## Mn2BiI in P3m1
RPBE results
V/N: 28.4 Å3/atom

## GaYN2 in P-6m2
PBE results
V/N: 15.0 Å3/atom

## LiMoS2 in R-3m
r²SCAN results
V/N: 15.4 Å3/atom
observed: LiMoS2 (P-1): volume = 15.02 Å³/atom (diffraction)

## GeSnSTe in P4/mmm
LDA results
V/N: 25.1 Å3/atom

## ZnCuOS in Pmmm
MACE-MPA-0 (machine-learned potential) results
V/N: 14.5 Å3/atom

## NaGaTe2 in I-42d
PET-MAD-S 1.6+D3(BJ) (machine-learned potential) results
V/N: 32.8 Å3/atom

## ZnSbS in Pnma
LDA results
V/N: 24.5 Å3/atom

## ordered WGe0.25Si1.75 in Amm2, at 2 GPa
PBEsol results
V/N: 13.4 Å3/atom